When GaAlN2 [P3m1] (+1% uniaxial strain along [0001]) is calculated with PBE+D3(BJ), the calculated E_gap is 2.8 eV. We ran HSE06@PBE on Hf2SnSiO8 [I-4m2] (+2.4% uniaxial strain along [110]) and found that its calculated E_gap is 5.1 eV. When rock-salt indium nitride [Fm-3m] is calculated with revTPSS, the volume per atom is 13 Å3/atom. Experimentally, InN (P63mc) has a volume of 15.39 Å³/atom (diffraction). We ran LDA on HfZrS4 [P-3m1] (-1.6% uniaxial strain along [1-100]) and found that its calculated E_gap is 0.5 eV. When Hf2PtNiGe2 [P-4m2] is calculated with GW (G0W0@PBE), the calculated E_gap is 0.7 eV. We ran PET-OMat-S (machine-learned potential) on ErZrC4 [Pmmm] and found that its lowest ω_opt(Γ) (< 0 if imaginary) is -228.6 cm^-1. We ran r2SCAN on Sn9Si3O16 [C222] (+3% biaxial strain in the (001) plane) and found that its a is 12.11 Å, its lattice constant b is 12.34 Å, its unit cell dimension c is 5.672 Å, its mass density is 5.522 g/cm³, its average nearest-neighbour interatomic distance is 1.920 Å and its shortest center-to-vertex distance in the Si coordination polyhedron is 1.793 Å. We ran r2SCAN on CoNiTe2 [P-3m1] (+2% uniaxial strain along [0001]) and found that its density of electronic states g(E) within roughly 0.2 eV on either side of the Fermi level is 0.655 states/eV per atom, its average Fermi velocity is 3.662 10⁵ m/s, its elastic strain energy is 2.202 meV atom⁻¹ and its uniaxial normal stress (compression negative) is 2.133 GPa. We ran rev-vdW-DF2 on Sc3B5N8 [Pmm2] and found that its calculated E_gap is 0.3 eV. When BiRuO3 [R3c] is calculated with MACE-MPA-0 (machine-learned potential), the GH is 36.32 GPa, the Hill-averaged Young's modulus is 99.24 GPa, the elastic constant C11 is 211.5 GPa, the elastic constant C12 is 155.1 GPa, the elastic constant C13 is 92.70 GPa and the elastic constant C33 is 116.0 GPa. We ran PET-OMat-S (machine-learned potential) on Sn4GeSTe4 [R3m] and found that its elastic constant C44 is 11.97 GPa, its Poisson's ratio (Hill) is 0.318, its speed of sound (longitudinal, polycrystalline) is 2.727 km s⁻¹, its polycrystalline transverse sound velocity is 1.408 km s⁻¹ and its Debye temperature ΘD from the average sound velocity is 149.9 K. We ran r2SCAN+rVV10 on Co2PtAl [Pmmm] and found that its density of electronic states g(E) within roughly 0.2 eV on either side of the Fermi level is 0.760 states/eV per atom, its average Fermi velocity is 2.843 10⁵ m/s, its spin polarisation of the electronic states near the Fermi level is -61.09 % and its max. atomic spin moment ms is 1.603 Bohr magnetons. When CuZnSe2 [Pmc21] is calculated with SevenNet-l3i5 (machine-learned potential), the ΔEf is -0.4 eV per atom. We ran optB86b-vdW on ZrBr4 (zirconium tetrabromide) [P2/c] (-1.5% biaxial strain in the (001) plane) and found that its calculated minimum direct energy gap is 2.759 eV. When Ni4AgCuSn2 [R-3m] (+1.6% biaxial strain in the (0001) plane, other dimensions held) is calculated with PET-OMat-S (machine-learned potential), the elastic strain energy is 7.135 meV atom⁻¹ and the ⟨σ∥⟩ (tension positive) is 4.872 GPa. We ran PBEsol on cubic silver(I) oxide (-0.8% biaxial strain in the (110) plane) and found that its mass density is 7.394 g/cm³, its average nearest-neighbour interatomic distance is 2.037 Å, its shortest center-to-vertex distance in the Ag coordination polyhedron is 2.036 Å, its d_max from Ag to its first coordination shell is 2.038 Å and its out-of-plane strain normal to (110) is 1.653 %. Experiment gives unstrained Ag2O (cubic, Pn-3m) a density of 7.14 g/cm³ (289.65 K). When CrMnO3 [R3] is calculated with PBE (remark: doubtful), the max. atomic spin moment ms is 4.053 Bohr magnetons. We ran SevenNet-l3i5+D3(BJ) (machine-learned potential) on YScAlN3 [Imm2] and found that its volume per atom is 12 Å3/atom. We ran PBE on cubic BaTiO3 [Pm-3m] (+5.4% shear strain between [110] and [001]) and found that its elastic strain energy is 14.00 meV atom⁻¹ and its shear stress is 6.378 GPa. When Pt6InP [P4/mmm] is calculated with PET-MAD-S 1.6 (machine-learned potential), the volume per atom is 15 Å3/atom. We ran WC on Hf3Ge2 [P4/mbm] and found that its density of electronic states g(E) within roughly 0.2 eV on either side of the Fermi level is 0.697 states/eV per atom. When HfSi3O8 [P3m1] is calculated with HSE06, the calculated minimum direct energy gap is 6.049 eV. When NaLaSn2O6 [Fm-3m] (at 7.5 GPa) is calculated with LDA (remark: doubtful), the harmonic mean of the directional hole effective masses is 1.118 m₀. We ran PBEsol on LaPd2Ge2 [I4/mmm] (at 8 GPa) and found that its volume per atom is 18 Å3/atom. When Mo3ReS8 [P-6m2] (+3% biaxial strain in the (0001) plane, other dimensions held) is calculated with PBE+D3(BJ) (remark: doubtful), the density of electronic states g(E) within roughly 0.4 eV on either side of the Fermi level is 0.256 states/eV per atom, the spin polarisation of the electronic states near the Fermi level is 18.37 % and the max. atomic spin moment ms is 0.342 Bohr magnetons. When LaMn2Si2 [I4/mmm] is calculated with WC, the calculated E_gap is 0.0 eV. We ran HSE06@PBE on Mg2CdGe3O6 [Cm] (at 6 GPa) and found that its calculated minimum direct energy gap is 1.848 eV. We ran PBEsol on MnCoFe3Ni3 [P-4m2] (on the lattice of MnCoPt3Ni3) (remark: doubtful) and found that its density of electronic states g(E) within roughly 0.2 eV on either side of the Fermi level is 0.768 states/eV per atom, its spin polarisation of the electronic states near the Fermi level is -41.95 % and its max. atomic spin moment ms is 3.355 Bohr magnetons. We ran LDA on Na2In2GeS6 [Cc] (+1.5% uniaxial strain along [100]) and found that its average electron effective mass is 0.26 m₀. When TaNbIr2 [P4/mmm] (-1.6% biaxial strain in the (001) plane) is calculated with PBEsol, the out-of-plane strain normal to (001) is 1.552 %. We ran PET-OMat-S (machine-learned potential) on Au2Cu2SnSb [I4mm] and found that its GH is 25.89 GPa, its Hill-averaged Young's modulus is 70.77 GPa, its elastic constant C11 is 115.4 GPa, its elastic constant C12 is 66.06 GPa, its elastic constant C13 is 77.20 GPa and its elastic constant C33 is 132.3 GPa. When open-framework silicon (Si24) is calculated with B3LYP, the calculated minimum direct energy gap is 1.808 eV. Experimentally, Si (Cmcm) has a smallest direct gap of 1.39 eV (powder, optical absorption edge).